{"compound": "MoPdGe", "space_group": "P4/nmm", "method": "DFT-PBEsol", "volume [Å³ per atom]": 15.6}
{"compound": "MgZnAl₄Se₈", "space_group": "F4̄3m", "method": "DFT-PBEsol", "volume [Å³ per atom]": 21.5}
{"compound": "rock salt NaBr", "method": "MACE-MPA-0 (machine-learned potential)", "volume [Å³ per atom]": 27.6, "experiment": "volume = 26.64 Å³/atom (diffraction)"}
{"compound": "Ta₂O₅", "space_group": "Pmmn", "system": "ε_[010] = +0.75%, uniaxial", "method": "PET-OMAD-S (machine-learned potential)", "remark": "doubtful", "volume [Å³ per atom]": 13.8, "experiment": "unstrained Ta2O5 (Pmmm): volume = 12.73 Å³/atom (diffraction)"}
{"compound": "Hf₂ZrTiN₄", "space_group": "Cm", "system": "(010) biaxial strain, ε = +3%", "method": "DFT-PBE", "volume [Å³ per atom]": 11.7}
{"compound": "Li₂HfF₆", "space_group": "P3̄1m", "method": "PET-OMat-S (machine-learned potential)", "volume [Å³ per atom]": 11.4, "experiment": "volume = 11.06 Å³/atom (293 K, diffraction)"}
{"compound": "ordered Nb₀.₅Ta₀.₅", "space_group": "Cmmm", "method": "DFT-PBEsol", "volume [Å³ per atom]": 17.6}
{"compound": "YAlO₃", "space_group": "R3m", "method": "MACE-MPA-0+D3(BJ) (machine-learned potential)", "volume [Å³ per atom]": 12.2, "experiment": "YAlO3 (P63/mmc): volume = 12.34 Å³/atom (diffraction)"}
{"compound": "CrGa₃Al₂", "space_group": "R3̄c", "method": "DFT-PBE", "volume [Å³ per atom]": 15.1}
{"compound": "AgNbO₃", "space_group": "Cmcm", "method": "MACE-MPA-0 (machine-learned potential)", "volume [Å³ per atom]": 12.6, "experiment": "AgNbO3 (Pbcm): volume = 12.15 Å³/atom (292 K, diffraction)"}
{"compound": "Fe2AlB2", "space_group": "Cmmm", "system": "+1% biaxial strain in the (100) plane", "method": "SevenNet-l3i5 (machine-learned potential)", "volume [Å³ per atom]": 9.3, "experiment": "unstrained Fe2AlB2 (Cmmm): volume = 9.28 Å³/atom (diffraction)"}
{"compound": "Cr₄Ga₄Al₁₃", "space_group": "F4̄3m", "method": "DFT-PBE", "volume [Å³ per atom]": 16.2}
{"compound": "Hf₂CuZnSi₄", "space_group": "P4̄m2", "method": "DFT-PBEsol", "volume [Å³ per atom]": 15.0}
{"compound": "ordered W₀.₅Mo₀.₅O₃", "space_group": "P4/mmm", "system": "P = 6 GPa", "method": "PET-OMAD-S (machine-learned potential)", "volume [Å³ per atom]": 13.4}
{"compound": "Fe₂MnPtB₄", "space_group": "Pm", "method": "MACE-MPA-0 (machine-learned potential)", "volume [Å³ per atom]": 8.6}
{"compound": "ZrNb₂CN₂", "space_group": "P3m1", "method": "DFT-PBEsol", "volume [Å³ per atom]": 11.1}